formula	space group	system	functional	remark	result	measured
Cd3SSeTe	P3m1, no. 156	-1.5% biaxial strain in the (0001) plane	PET-OMat-S (machine-learned potential)	-	volume 30.1 Å³/atom	-
In	I4/mmm, no. 139	at 4 GPa	GGA-PBE	-	volume 25.2 Å³/atom	In (I4/mmm) at ambient pressure: volume 25.49 Å³/atom (diffraction)
ScN	P6_3mc, no. 186	on the lattice of InN	r²SCAN	-	computed smallest direct gap 3.287 eV	unstrained ScN (rock-salt, Fm-3m): smallest direct gap 2.1 eV
AuTe2Cl	Cmcm	at 1.5 GPa	LDA	doubtful	density of states within about 0.2 eV of the Fermi level 0.080 states/eV per atom	-
MoW	Cmmm, no. 65	-1% biaxial strain in the (010) plane	EAM (force field)	-	lowest optical phonon at the zone centre (negative if imaginary) 158.4 cm⁻¹	-
AlInP2	P-4m2, no. 115	-0.8% biaxial strain in the (001) plane	GGA-PBE	-	lattice constant a 4.011 Å; lattice constant c 5.774 Å; density 3.643 g/cm³; mean distance to the nearest neighbour 2.436 Å; shortest distance from P to its first shell of neighbours 2.398 Å; longest distance from P to its first shell of neighbours 2.548 Å	-
InAg	C2/m, no. 12	+3% biaxial strain in the (001) plane, other dimensions held	LDA	-	lowest optical phonon at the zone centre (negative if imaginary) 63.29 cm⁻¹	-
Al3GaZn2O8	R-3m, no. 166	-	HSE	-	computed smallest direct gap 5.488 eV	-
In2Ga4Se3S3	-	sheet	HSE06@PBE	-	computed band gap 2.82 eV	-
2H-WS2	-	-	GFN1-xTB (tight binding)	doubtful: it relaxed to a cell whose proportions differ from the given one's by over 8%	volume 17.1 Å³/atom	volume 17.68 Å³/atom (diffraction)
MoCoGe	P-62m	-	GGA-PBE	-	density of states within about 0.2 eV of the Fermi level 0.868 states/eV per atom; spin polarisation near the Fermi level -18.70 %; largest spin moment on one atom 0.898 μB	-
AlSb	R-3m, no. 166	at 8 GPa	r²SCAN	-	density of states within about 0.2 eV of the Fermi level 0.459 states/eV per atom; mean Fermi velocity 15.55 10⁵ m/s	-
GeGa4Te7	P-3m1	-	rVV10	-	energy of formation -0.14 eV/atom	-
PtNiPd2Ge4	Pm, no. 6	-2.4% biaxial strain in the (001) plane	TPSS	-	density of states within about 0.2 eV of the Fermi level 0.342 states/eV per atom	-
ZrCuSi2	P4/nmm	-3% biaxial strain in the (001) plane	GGA-PBE	-	density of states within about 0.2 eV of the Fermi level 0.368 states/eV per atom; energy relative to the unstrained cell 21.07 meV/atom; mean in-plane stress, positive in tension -7.427 GPa	-
MoW2Si6	C222, no. 21	+4.5% uniaxial strain along [100]	MACE-MPA-0 (machine-learned potential)	-	volume 13.8 Å³/atom	-
wurtzite GaAs	-	+0.75% uniaxial strain along [0001]	r²SCAN	-	energy relative to the unstrained cell 0.601 meV/atom; uniaxial stress, positive in tension 1.147 GPa	-
TaCs3O8	I-42m, no. 121	+1.5% biaxial strain in the (110) plane	PET-OMat-S (machine-learned potential)	-	volume 20.3 Å³/atom	-
ZnMgO2	Pmmn, no. 59	+1% biaxial strain in the (010) plane	HSE06@PBE	-	computed band gap 4.15 eV	Mg0.5Zn0.5O (alloy): band gap 4.5 eV (film)
51R-SiC	-	-	LDA	doubtful: it includes the strain energy of another functional's geometry	energy of formation -0.25 eV/atom	SiC (3C, F-43m): formation enthalpy -66.9 kJ/mol (300 K)
In2CuAuO4	C2/m, no. 12	-1.6% uniaxial strain along [100]	MACE-MPA-0+D3(BJ) (machine-learned potential)	-	volume 14.6 Å³/atom	-
inverse spinel MgGa2O4	Imma	+2.25% uniaxial strain along [001]	PET-OMAD-S (machine-learned potential)	-	volume 10.3 Å³/atom	-
PtPd4	R-3m	-	PW91	-	density of states within about 0.2 eV of the Fermi level 1.980 states/eV per atom	-
GaInSc2N4	Fmmm, no. 69	-	LDA (VWN)	-	computed band gap 1.38 eV	-